Computed values

DFT (r2SCAN) predicts that AlCaCdFeO5 (space group P2_12_12_1) has an atomic volume of 11.8 Å³ per atom.

r2SCAN+rVV10 predicts that Ba2P (space group P6_3/mmc) has an exfoliation energy of 42.4 meV/Å² and an exfoliation energy excluding the vdW contribution of 36.5 meV/Å².

DFT (r2SCAN) gives Co18Fe6Na3P14Si (space group Cmm2) a crystal density of 6.27 g/cm3, an energy above the convex hull of competing phases of 76 meV per atom, a cohesive energy Ec of 4.41 eV/atom and a N(EF) of 0.49 per eV per atom.

DFT (r2SCAN) predicts that CaTi2Nb4N10 (space group P21/m) has a crystal density of 5.22 g/cm3, an energy above the convex hull of competing phases of 42 meV per atom and a cohesive energy Ec of 6.28 eV/atom.

r2SCAN+rVV10 gives AgBi2O2(PO4) (space group P21) a calculated direct gap Eg^dir of 3.05 eV.

r2SCAN+rVV10 gives a (010)-oriented surface of silver pyrosulfate (space group C2/c) a surface energy γ of 0.33 J m-2.

DFT (r2SCAN) predicts that a (110)-oriented surface of cubic Laves phase lanthanum dialuminide has a work function φ of 3.65 eV.

r2SCAN+rVV10 predicts that ordered CuTe0.75S0.25 (space group I-42m) has an atomic volume of 22.4 Å³ per atom.

DFT (r2SCAN) predicts that CuIr7O17 (space group P-1) has a ΔHf of -0.82 eV/atom.

r2SCAN+rVV10 predicts that BiLi3O4 (space group P2/c) has an atomic volume of 10.1 Å³ per atom.

DFT (r2SCAN) predicts that V2O5 (space group P-3m1) has a calculated energy band gap of 2.21 eV. As measured, V2O5 (Pmmn) has an optical gap of 2.31 eV (powder, diffuse reflectance).

DFT (r2SCAN) gives Cs2Ba4CuZn4Si29 (space group I-4) a ΔHf of -0.19 eV/atom.

DFT (r2SCAN) gives YGe (space group I41/amd) an average formation energy E_f for a vacancy set of 1.59 eV.

DFT (r2SCAN) predicts that Ta2CSe2 (space group P-3m1) has an atomic volume of 17.9 Å³ per atom.

DFT (r2SCAN) gives P2Sc2Se2TlZr (space group R-3m) a rigidity modulus of 46 GPa and a tensile modulus of 114 GPa.

DFT (r2SCAN) gives Al9Mg2Nb2Sc2Zr4 (space group R-3m) a calculated energy band gap of 0.00 eV.

band alignment (HSE06, as a correction to r2SCAN+rVV10) predicts that a (11-20)-oriented surface of silicon carbide (space group R3m) (against: water) has a band-edge margin for hydrogen production at pH 7 with the HSE06 hybrid functional of 0.60 eV, a VBM offset below the O₂/H₂O redox level at pH 7 (HSE06) of 1.05 eV and a min(HER margin, OER margin) at pH = 7 (HSE06, most stable surface) of 0.60 eV.

hybrid DFT (HSE06) gives AgGaMg4S6 (space group P3) a calculated energy band gap of 3.31 eV.

DFT (r2SCAN) gives a (110)-oriented surface of BeTe2Zn (space group Pmn2_1) a surface energy γ of 0.30 J m-2.

DFT (r2SCAN) gives a (20-21)-oriented surface of CuLa3Mg3Ni2 (space group P-62m) (non-spin-polarized) a surface energy γ of 0.96 J m-2.

hybrid DFT (HSE06) predicts that Cl6HfZr2 (space group Cm) has a calculated direct gap Eg^dir of 1.85 eV.

HSEsol predicts that AsCu16PSe24Sn7Te7Zn8 (space group Cm) has a ΔHf of -0.43 eV/atom.

DFT (r2SCAN) gives O5Si2Sn (space group P2_1/c) a crystal density of 3.76 g/cm3, an energy above the convex hull of competing phases of 78 meV per atom and a cohesive energy Ec of 5.89 eV/atom.

HSE06 with spin-orbit coupling gives Ag2HgS2SnTe2 (space group C2) a ΔEg (smallest vertical gap minus band gap, HSE06 with SOC) of 0.02 eV and a HSE06 band gap reduction due to spin-orbit coupling of 0.10 eV.

DFT (r2SCAN) predicts that Br6Cd3Li6Mg2Te6Zn (space group Pm) has a ΔHf of -1.21 eV/atom.

r2SCAN+rVV10 gives rubidium tetrachlorozincate (space group Pnma) a magnetic moment per atom of 0.00 μB/atom.

DFT (r2SCAN) gives Sc6Pd7Al17 (space group Fm-3m) a magnetic moment per atom of 0.00 μB/atom.

HSE06+D3 predicts that rhombohedral C60 polymer (carbon) has a calculated energy band gap of 1.38 eV. When C (phase not stated) is measured, the band gap is 5.48 eV (0 K, indirect).

DFT (r2SCAN) gives GeScTa (space group Pnma) (remark: the magnetic order is undecided) a site magnetic moment (max.) of 0.16 Bohr magnetons, a saturation magnetisation μ_0M_s of 0.10 T, a spin polarization ratio at the Fermi energy (absolute value) of 20 % and an E(lowest non-FM order) − E(FM) of 3 meV per magnetic atom.

hybrid DFT (HSE06) predicts that Al2Ba6Se9 (space group I4/m) has a calculated direct gap Eg^dir of 3.13 eV and a bandgap calculated with spin–orbit coupling (SOC) of 3.11 eV.

r2SCAN+rVV10 predicts that cristobalite-like germanium diselenide (space group I-42d) has an energy to create one selenium vacancy on a crystal facet of 0.96 eV.

DFT (r2SCAN) predicts that BeCo2Fe (space group Fm-3m) has a site magnetic moment (max.) of 2.74 Bohr magnetons, a saturation magnetisation μ_0M_s of 1.48 T, a spin polarization ratio at the Fermi energy (absolute value) of 44 % and an E(lowest non-FM order) − E(FM) of 120 meV per magnetic atom.